Computed values

NiCuAl3 (Cmcm) | r²SCAN | volume per atom: 14.0 Å³/atom
PaTe₅ (Cmcm) | r²SCAN+rVV10 | volume per atom: 37.0 Å³/atom
ScIn₂S₄ (Cmmm) | r²SCAN+rVV10 | volume per atom: 22.2 Å³/atom
LaLuTi₂O₇ (P2₁) | r²SCAN+U | volume per atom: 12.1 Å³/atom
Ti3MoN4 (Pm-3m) | r²SCAN | volume per atom: 9.6 Å³/atom
Cu₆Mn₁₃Ga₅Te₂₄ (C222) | r²SCAN+rVV10 | volume per atom: 28.8 Å³/atom
barium chromate(V) (Ba₃Cr₂O₈) (C2/c) | r²SCAN+U | volume per atom: 15.7 Å³/atom [lab value: Ba3Cr2O8 (R-3m): volume = 15.74 Å³/atom (diffraction)]
Li₆TeS₂ (P3̄m1) | HSE06+D3 | volume per atom: 16.2 Å³/atom